Formula & Space group & Case & Theory & Remark & Result & experimental value \\
\hline
KYSn2O6 & Fm-3m, #225 & - & r²SCAN & - & calculated band-gap energy 2.49 eV & - \\
La6AlSb & P4/mmm, #123 & - & PET-OMat-S (machine-learned potential) & - & lowest zone-centre optic mode frequency (negative when imaginary) 37.90 cm⁻¹ & - \\
AlNbO4 & P-4m2, #115 & - & WC & doubtful: it includes the strain energy of another functional's geometry & enthalpy of formation -2.78 eV atom⁻¹ & - \\
CdHgZn6S8 & P3m1, #156 & - & TPSS & - & CBM effective mass 0.19 m_0 & - \\
W2Mo2S3Se5 & P3m1, #156 & (0001) in-plane biaxial strain of -1.5% & PBE+D3(BJ) & - & mh* (harmonic average over directions) 1.214 m_0; E_strain 7.003 meV atom⁻¹; average in-plane stress (tensile positive) -3.933 GPa & - \\
Mn6O7F5 & Cm, #8 & - & PBE+U & - & enthalpy of formation -2.25 eV atom⁻¹ & - \\
Cu2CdSnO4 & P-3m1, #164 & (11-20) in-plane biaxial strain of +1.6% & r²SCAN & - & E_strain 4.449 meV atom⁻¹; average in-plane stress (tensile positive) 3.166 GPa & - \\
ScGaSb2 & R-3m, #166 & - & GGA-PBEsol & - & mean density of states in a window of roughly ±0.2 eV centred on EF 0.619 states/eV per atom; Fermi velocity averaged over the Fermi surface 5.946 10⁵ m/s & - \\
Sc3In2Ga3 & P-6m2 & -1% uniaxial strain along [0001] & CHGNet 0.3.0 (machine-learned potential) & - & volume 21.1 Å3/atom & - \\
In3Ge & Fm-3m, #225 & - & RPBE & - & volume 26.5 Å3/atom & - \\
CoCu2 & P-3m1 & - & r²SCAN & - & net spin moment 0.58 μB per atom & - \\
LuSi & Cmcm, #63 & - & PET-OMat-S (machine-learned potential) & without LO-TO splitting & ω_max(Γ) 348 cm⁻¹ & - \\
L21 TiCo2Mn & - & - & GGA-PBE & - & C12 137.6 GPa; C44 107.1 GPa; maximum site-projected spin moment 3.039 μ_B; VRH Poisson's ratio 0.298; aggregate compressional wave velocity VP 6.163 km/s; polycrystalline transverse sound velocity 3.303 km/s & - \\
NbTaCo6 & P4/mmm & - & LDA & - & density ρ 11.57 g cm⁻³; mean nearest-neighbor separation 2.514 angstrom; lattice constant a 3.558 angstrom; c 7.115 angstrom; average distance from the Nb site to its 12 nearest neighbors 2.514 angstrom & - \\
CuInSSe & Pmm2, #25 & under uniaxial strain of -0.75% in the [100] direction & MACE-MPA-0 (machine-learned potential) & - & lowest zone-centre optic mode frequency (negative when imaginary) 54.99 cm⁻¹ & - \\
hcp Re & P63/mmc, #194 & - & r²SCAN & - & volume 14.7 Å3/atom & volume = 14.71 Å³/atom (diffraction) \\